1. orthorhombic F in Fmmm, #69, under an applied pressure of 2 GPa: PBEsol+D3 lowest zone-center optical phonon frequency (negative if imaginary) -45.94 cm-1
2. NiZrGe half-Heusler, under biaxial strain of -1.5% in the (001) plane: SG4 lowest zone-center optical phonon frequency (negative if imaginary) 214.4 cm-1
3. TaSn2S2Se4 in P3m1: rVV10 average volume per atom 24.6 A^3/atom
4. orthorhombic AlB4N5 in Imm2, #44: WC E_f -1.45 eV per atom
5. 2H-VTe2 in P63/mmc: HSE06+D3(BJ) average volume per atom 23.5 A^3/atom; vs experiment: VTe2 (C2/m): volume = 24.47 Å³/atom (diffraction)
6. orthorhombic CuSbTe in Pnma, #62: r²SCAN theoretical density 6.088 g/cc, mean nearest-neighbor separation 2.557 Å, cell parameter a 12.94 Å, unit cell dimension b 4.335 Å, c-axis length 6.087 Å, average distance from the Te site to its 4 nearest neighbors 2.632 Å
7. monoclinic GaAuMgSe3 in Cm, #8: HISS calculated lowest direct bandgap 1.105 eV
8. rhombohedral ReZnO3 in R-3, #148: r²SCAN E_f -1.48 eV per atom